First-principles data

When Ti3O5(OH)2 in C2/m is calculated with DFT-PBE, the lattice constant a is 16.340 Å, the lattice constant b is 3.762 Å, the lattice constant c is 9.528 Å and the cell angle β is 99.66 degrees.

We ran DFT (LDA) on D022 TiAl3 and found that its lattice constant a is 3.779 Å and its lattice constant c is 8.484 Å. Measurements on it find a = 3.846, c = 8.607 Å.

We ran DFT (LDA) on alpha-ZrSi in Pnma and found that its lattice constant a is 6.901 Å, its lattice constant b is 3.747 Å and its lattice constant c is 5.245 Å. As measured, it has a = 6.993, b = 3.784, c = 5.3 Å (powder, Debye-Scherrer XRD, on the paper's own axes).

When IrAs3 in Im-3, cubic is calculated with hybrid DFT (HSE06), the lattice constant a is 8.476 Å. Experiment gives IrAs3 (Im-3) a = 8.469 Å (skutterudite, 298 K).

When L12 LaPd3 is calculated with HSE06+D3, the lattice constant a is 4.113 Å. When it is measured, a = 4.225 Å (diffraction).

We ran BEEF-vdW on Fe7C3 in Pnma and found that its lattice constant a is 4.527 Å, its lattice constant b is 6.889 Å and its lattice constant c is 11.800 Å. In the lab, Fe7C3 (Pnma) shows a = 4.537, b = 6.892, c = 11.913 Å (diffraction, on the paper's own axes).

We ran optB88-vdW on cyanospinel K2Cd(CN)4 and found that its lattice constant a is 12.787 Å. Experiment gives it a = 12.866 Å (cubic).

We ran vdW-DF2 on LiSrBO3 in P21/c, monoclinic and found that its lattice constant a is 6.697 Å, its lattice constant b is 6.741 Å, its lattice constant c is 7.927 Å and its cell angle β is 123.45 degrees. In the lab, it shows a = 6.476, b = 6.684 Å (diffraction, on the paper's own axes).

When rock-salt RbI is calculated with rVV10, the lattice constant a is 7.306 Å. As measured, it has a = 7.32 Å (rocksalt).

We ran vdW-DF3-opt2 on Tl2Hg3Se4 in C2/c, monoclinic and found that its lattice constant a is 12.064 Å, its lattice constant b is 7.028 Å, its lattice constant c is 13.334 Å and its cell angle β is 116.79 degrees.

When PrPt in Pnma, orthorhombic is calculated with HSE06+D3, the lattice constant a is 7.171 Å, the lattice constant b is 4.597 Å and the lattice constant c is 5.648 Å.

We ran HSEsol on BaV2O5(SeO3) in Pnma and found that its lattice constant a is 13.951 Å, its lattice constant b is 5.305 Å and its lattice constant c is 8.927 Å. When BaV2O5(SeO3) (Pnma) is measured, a = 13.929, b = 5.379, c = 8.985 Å (296 K, diffraction, on the paper's own axes).

We ran vdW-DF2 on LiCa3OsO6 in R-3c and found that its lattice constant a is 9.496 Å and its lattice constant c is 10.969 Å. Experiment gives it a = 9.274, c = 10.78 Å (290 K, diffraction).

We ran B3LYP on antifluorite Mg2Si and found that its lattice constant a is 6.363 Å. Experiment gives it a = 6.351 Å (β, cubic, precipitate phase in Al-Mg-Si alloys).

When Nb4AlC3 MAX phase is calculated with r²SCAN+D4, the lattice constant a is 3.136 Å and the lattice constant c is 24.222 Å. When it is measured, a = 3.13, c = 24.121 Å (powder, X-ray diffraction).

When In4Te3 in Pnnm, orthorhombic is calculated with DFT (LDA), the lattice constant a is 12.545 Å, the lattice constant b is 15.157 Å and the lattice constant c is 4.428 Å. In the lab, In4Te3 (Pnnm) shows a = 12.749 Å (single crystal, single-crystal X-ray diffraction, on the paper's own axes).

When hexagonal CuS is calculated with DFT (r2SCAN), the lattice constant a is 3.771 Å and the lattice constant c is 16.340 Å. Measurements on it find a = 3.792, c = 16.34 Å (covellite, 298 K, X-ray diffraction).

We ran PBE+D3 on KCu3S2 in C2/m, monoclinic and found that its lattice constant a is 14.380 Å, its lattice constant b is 3.831 Å, its lattice constant c is 8.109 Å and its cell angle β is 113.15 degrees. Experiment gives it a = 14.773, b = 3.946, c = 8.182 Å (single crystal, X-ray diffraction, on the paper's own axes).

We ran revTPSS on full-Heusler Co2MnSi and found that its lattice constant a is 5.562 Å. Measurements on it find a = 5.659 Å (single crystal, 298 K, single-crystal X-ray diffraction).

When PbO in P4/nmm is calculated with RPBE (remark: it relaxed far from the starting structure), the lattice constant a is 4.113 Å and the lattice constant c is 7.736 Å. In the lab, it shows a = 3.97 Å (tP4).

When ThSi2-type BaGe2 in I41/amd is calculated with DFT-PBE, the lattice constant a is 4.815 Å and the lattice constant c is 14.865 Å. As measured, it has a = 4.755, c = 14.73 Å (alpha-ThSi2 type, high-pressure phase, X-ray diffraction).

We ran optB86b-vdW on bct In and found that its lattice constant a is 3.192 Å and its lattice constant c is 5.207 Å. Experiment gives it a = 4.598 Å (tetragonal, 298 K, face-centred cell).

When 9R-BaRuO3 in R-3m is calculated with DFT (LDA), the lattice constant a is 5.630 Å and the lattice constant c is 21.304 Å. When BaRuO3 (R-3m) is measured, a = 5.755, c = 21.621 Å (diffraction).

We ran PBE+D3 on FeB-type LaSi and found that its lattice constant a is 8.371 Å, its lattice constant b is 3.948 Å and its lattice constant c is 5.982 Å. Experiment gives it a = 8.38, b = 3.99, c = 6.02 Å (diffraction, on the paper's own axes).